When AlOCl in P4_2/nmc is calculated with hybrid DFT (HSE06), the calculated band gap is 6.55 eV.
When Na3Tl5S8 in C2 is calculated with DFT (r2SCAN), the calculated band gap is 1.12 eV.
We ran r2SCAN+U on ZnNi2Co2O5 in I4/mmm and found that its calculated band gap is 2.51 eV.
When Ba2LaSbO6 in R-3 is calculated with hybrid DFT (HSE06), the calculated band gap is 5.94 eV.
We ran DFT (r2SCAN) on Eu2PtPCl in R3m and found that its calculated band gap is 0.00 eV.
We ran hybrid DFT (HSE06) on Na2Ho3F11 in P1 (remark: 4f levels left out) and found that its calculated band gap is 9.15 eV.
When Pd3Bi in I-4 is calculated with DFT (r2SCAN), the calculated band gap is 0.00 eV.
We ran QSGW on rhombohedral YOCl and found that its calculated band gap is 7.99 eV.
When Ca2Lu2S5 in Cm is calculated with r2SCAN+rVV10, the calculated band gap is 1.49 eV.
When MoOsSi in Pnma is calculated with DFT (r2SCAN), the calculated band gap is 0.00 eV.
Experiment gives BiOF (P4/nmm) a band gap of 3.6 eV (direct). We ran hybrid DFT (HSE06) on BiOF in I4/m and found that its calculated band gap is 4.58 eV.
When double perovskite Sr2CrRuO6 in Fm-3m is calculated with DFT (PBE), the calculated band gap is 0.00 eV.
When LiBiPoBr2 in R3m is calculated with optB86b-vdW, the calculated band gap is 1.26 eV.
When Cs2RbIrO6 in Fm-3m is calculated with DFT (r2SCAN), the calculated band gap is 0.75 eV.
When NaPbLuF6 in P-62c is calculated with PBE0, the calculated band gap is 6.55 eV.
When RaZrS3 in Pm-3m is calculated with DD-RSH-CAM with spin-orbit coupling, the calculated band gap is 1.39 eV.
When Ba3MnTe4Br in I4/mcm is calculated with DFT (PBE), the calculated band gap is 0.00 eV.
When CaHf3Se6Cl2 in R-3m is calculated with DD-r2SCANH with spin-orbit coupling, the calculated band gap is 1.50 eV.
We ran hybrid DFT (HSE06) on CsAuBrCl2 in I4/mcm and found that its calculated band gap is 0.00 eV.
We ran hybrid DFT (HSE06) on Lu2NCl3 in P2_1/m and found that its calculated band gap is 4.37 eV.
We ran GW (G₀W₀@HSE06) on KIrTlH7 in Cm (start: HSE06) and found that its calculated band gap is 4.78 eV.
When usovite-type Ba2CaCuCr2F14 is calculated with r2SCAN+U, the calculated band gap is 1.67 eV.
We ran hybrid DFT (HSE06) on Cs4CdP2 in R-3m and found that its calculated band gap is 1.39 eV.
When RbAuS2 in P4/mbm is calculated with hybrid DFT (HSE06), the calculated band gap is 2.16 eV.
When Mo3S7I4 in R3 is calculated with DFT (r2SCAN), the calculated band gap is 1.57 eV.
When LuSeF in Pnma is calculated with hybrid DFT (HSE06), the calculated band gap is 3.94 eV.
When PaO2I in C2/m is calculated with hybrid DFT (HSE06), the calculated band gap is 1.74 eV.
We ran DFT (r2SCAN) on Co3GaGe2 in P6/mmm and found that its calculated band gap is 0.00 eV.
We ran r2SCAN+U on Mg2FeRuO6 in R3 and found that its calculated band gap is 1.17 eV.
We ran hybrid DFT (HSE06) on La3ScO6 in R-3 and found that its calculated band gap is 5.63 eV.
When Bi2SnS5 in Pbam is calculated with hybrid DFT (HSE06), the calculated band gap is 0.72 eV.
As measured, DyOCl (P4/nmm) has an optical gap of 5.72 eV (tetragonal PbFCl-type, powder, diffuse reflectance spectroscopy). We ran hybrid DFT (HSE06) on DyOCl in P4/nmm (remark: 4f levels left out) and found that its calculated band gap is 6.47 eV.